First-principles data

- Fe3Pt in Pm-3n: phonons alone in PBEsol, with the spins held in order, at 300 K phonon-limited resistivity at 300 K 6.35 μΩ cm, phonon-limited mean free path of electrons at 300 K 36.6 nm
- Pt2Ta in Cmcm, #63: anisotropic Eliashberg theory in r²SCAN superconducting temperature by anisotropic Eliashberg theory in r2SCAN 0.3 K
- GeSi5 in I-4m2, #119: r2SCAN meta-GGA electronic permittivity by r2SCAN 12.07
- InZrF5 in Cmce: r2SCAN meta-GGA magnetic moment 0.00 μB/atom
- Li2Ag4Te3 in P-3m1, gap: HSE06: r²SCAN+D4 with the gap of HSE06, with independent particles thickness for an optical density of 3 at 193 nm 52 nm, film's refractive index n at 193 nm 1.50, film's extinction coefficient k at 193 nm 2.10
- Al2Si in Immm, #71: r2SCAN meta-GGA density 3.01 g/cm³, energy above competing phases 199 meV/atom, cohesive energy 3.75 eV/atom, states at Fermi level 0.36 per eV per atom
- InYN2 in R-3m, #166, carriers: electrons: PBEsol, with HSE06's band energies acoustic phonons' share of the electrons' resistance, to the nearest 5% 0.00 %, electrons' density-of-states mass on HSE06's bands 0.20 mₑ
- Cd2HgZr in P4/mmm, #123: r2SCAN meta-GGA volume 21.1 Å³/atom
- Cu3Y in Pmmn, #59, NSP calculation: r2SCAN meta-GGA formation energy -0.17 eV/atom
- triclinic NbBiO4: r2SCAN meta-GGA bulk modulus 88 GPa
- InTlS2-II: PBEsol, of the electrons alone, at long wavelengths refractive index 3.305, birefringence 0.546 [observed: InTlS2 (C2/c): refractive index = 2.7 (at 700 nm, in the basal plane, 300 K, reflection and transmission)]
- Pb2AgIr in Fm-3m, #225: r2SCAN meta-GGA formation energy 0.38 eV/atom